At the LAK level, rocksalt CsBr shows an electron effective mass m* of 0.38 m_0.

According to PBE+D3(BJ), CrBr2 [P-1] (-1% biaxial strain in the (001) plane) has a longest Cr–neighbour distance in the first coordination sphere of 2.520 angstrom and a strain perpendicular to the (001) plane of 0.765 %.

At the PBE+D3(BJ) level, 1T-PtSe2 [No. 164] (+2.4% uniaxial strain along [1-100], other dimensions held) shows a ⟨dNN⟩ of 2.533 angstrom, a shortest Se–X distance (X in the first shell) of 2.533 angstrom and a longest Se–neighbour distance in the first coordination sphere of 2.552 angstrom.

At the MACE-MPA-0 (machine-learned potential) level, LiAlTe2 [No. 160] shows a lowest q = 0 optical phonon frequency ν_opt (minus sign if imaginary) of 38.18 cm^-1.

At the PBE level, Ga2AlSb3 [No. 156] (+1.6% biaxial strain in the (0001) plane) shows a strain-induced change in total energy of 4.712 meV per atom and a mean in-plane normal stress in the tension-positive convention of 1.589 GPa.

At the PBEsol level, GeSb2SeTe3 [R3m] (-1.2% uniaxial strain along [0001]) shows an average strain perpendicular to the loading direction of 0.368 %.

At the PET-OMAD-S (machine-learned potential) level, CuPt-ordered InSb0.5As0.5 shows a volume of 31.4 A^3/atom.

According to PET-OMat-S (machine-learned potential), ordered W0.5Mo0.5 [No. 65] has a volume of 16.0 A^3/atom.

According to LDA, CoAg [No. 187] has a net spin moment of 0.83 μB per atom.

At the MEAM (force field) level, w-AlN shows an isotropic shear modulus μ (Hill approximation) of 70.18 GPa, a VRH Young's modulus of 191.6 GPa, an energy difference ΔE with respect to the zincblende phase of -29.97 meV per atom, a ν (Hill average) of 0.365, a Vickers hardness predicted by an empirical model of 10.60 GPa and a polycrystalline longitudinal sound velocity of 10.06 km/s. As measured, AlN (P63mc) has a shear modulus of 126 GPa (ceramic, hot-pressed), a Young's modulus of 350 GPa (hexagonal, ceramic), a Poisson's ratio of 0.24 (ceramic, substrate material), a microindentation hardness of 12 GPa (hexagonal) and a longitudinal speed of sound of 10.92 km/s (single crystal, average of measured single-crystal elastic constants).

According to PBEsol, TiTaCo2Al8 [Imm2] (+3% biaxial strain in the (001) plane) has a volume of 14.8 A^3/atom.

According to GFN1-xTB (tight binding), 3C-SiC [No. 216] (+0.5% biaxial strain in the (111) plane) (remark: without LO-TO splitting) has a maximum zone-center phonon frequency (no LO-TO splitting) of 684 cm^-1. When unstrained SiC (3C (zinc blende), F-43m) is measured, the highest zone-centre phonon is 797.5 cm⁻¹ (292 K, FTIR reflectance).

At the PBE level, rhombohedral KNbO3 [R3m] shows an electron effective mass m* of 0.92 m_0.

According to r²SCAN, La5Pb3C [No. 193] has a volume of 31.2 A^3/atom.

According to MACE-MPA-0 (machine-learned potential), rocksalt GeTe [No. 225] (at 4 GPa) has a volume of 25.3 A^3/atom. Experimentally, GeTe (Fm-3m) at ambient pressure has a volume of 26.81 Å³/atom (diffraction).

According to PBE, ZrTi2N3 [No. 139] has a DOS near EF (about ±0.2 eV) of 0.395 states/eV per atom.

At the PBEsol level, LaRu3Si2 [No. 191] shows an a-axis length of 5.611 angstrom, a lattice parameter c of 3.592 angstrom, a density of 8.448 g/cm³ and a ⟨dNN⟩ of 2.555 angstrom. Experimentally, it has a = 5.676, c = 3.558 Å (powder XRD at room temperature).

At the HSE06@PBE level, BaSnZr2O6 [No. 123] (on the lattice of PbSnZr2O6) shows a computed smallest direct gap of 4.295 eV.

At the PW91 level, rhombohedral BiAlO3 (+2.4% uniaxial strain along [0001]) shows a reciprocal of the direction-averaged inverse hole effective mass of 1.969 m_0.

According to PBEsol, YSc2InN4 [No. 10] has a bulk modulus of 190 GPa.

At the PBEsol level, HfTa2C3 [Cmcm] shows an a-axis length of 4.489 angstrom, a lattice parameter b of 13.47 angstrom, a lattice parameter c of 4.496 angstrom, a density of 14.09 g/cm³ and a ⟨dNN⟩ of 2.227 angstrom.

According to LDA, Cs2NaYCl6 [No. 139] has a volume of 28.1 A^3/atom. Measurements on Cs2NaYCl6 (Fm-3m) find a volume of 30.97 Å³/atom (diffraction).

At the PET-OMat-S (machine-learned potential) level, AgCrS2 [No. 160] (+1% biaxial strain in the (0001) plane) shows a strain-induced change in total energy of 1.247 meV per atom and a mean in-plane normal stress in the tension-positive convention of 1.066 GPa.

At the PET-OMat-S (machine-learned potential) level, FePt2Ni [No. 123] shows a volume of 13.7 A^3/atom.